Within r2SCAN, Al6InYO12 [P1] is found to have a volume of 11 Å³/atom.
Within PBEsol, ordered AlP0.6As0.4 [I-4m2] (-2.25% biaxial strain in the (110) plane) (remark: doubtful) is found to have a static dielectric constant κ of 11.
RbLiTa2O6 [Pmm2] (on the lattice of KLiTa2O6) was studied in PBEsol, where its calculated minimum direct band gap equals 2.312 eV.
Within MACE-MPA-0 (machine-learned potential), GeSi3C3Sn [P3m1] (remark: doubtful: it relaxed to a cell whose proportions differ from the given one's by over 8%) is found to have a volume of 14 Å³/atom.
Within LDA, VTaNbC3 [I4mm] is found to have a density of states within about 0.2 eV of the Fermi energy of 0.412 states/eV per atom.
Within PBE, ordered CdSe0.5Te0.5 [P3m1] is found to have a volume of 33 Å³/atom.
Al2Ga2GeO8 [C2/m] (-1.2% uniaxial strain along [001]) was studied in PBE, where its orientationally averaged effective hole mass (harmonic average) equals 3.735 m0, its energy relative to the unstrained structure equals 1.164 meV per atom and its σ_uniaxial (tensile > 0) equals -2.667 GPa.
LuLaMgO4 [I4mm] (at 6 GPa) was studied in MS2, where its calculated band gap equals 3.1 eV.
Within PBE, cubic FeVSb is found to have a bulk modulus B of 160 GPa.
GeSi2O6 [C2] (+3% biaxial strain in the (001) plane) was studied in PBEsol, where its energy relative to the unstrained structure equals 4.235 meV per atom and its mean in-plane stress σ_∥ (positive = tensile) equals 2.022 GPa.
Within PBE, FeCo2CSn [P4/mmm] (+1.12% shear strain between [001] and [110]) is found to have a magnetic moment per atom of 0.5 μ_B/atom.
gallium orthoniobate (GaNbO4) [Cmmm] was studied in PBEsol, where its length of lattice vector a equals 6.481 angstrom, its b-axis lattice constant equals 6.690 angstrom, its c-axis lattice parameter equals 3.014 angstrom, its theoretical density equals 5.760 g/cm3 and its mean nearest-neighbour distance equals 1.975 angstrom.
WTiO5 [Cc] was studied in HSEsol, where its calculated band gap equals 3.3 eV.
PtPdSi2 [Pmn21] (+2% uniaxial strain along [010]) was studied in PBEsol, where its calculated band gap equals 0.0 eV.
Within LDA, HfSiO4 [I41md] is found to have a volume of 10 Å³/atom. When HfSiO4 (I41/amd) is measured, the volume is 10.73 Å³/atom (diffraction).
SnVS4 [P3m1] was studied in LDA, where its max. atomic spin moment m_s equals 1.115 Bohr magnetons.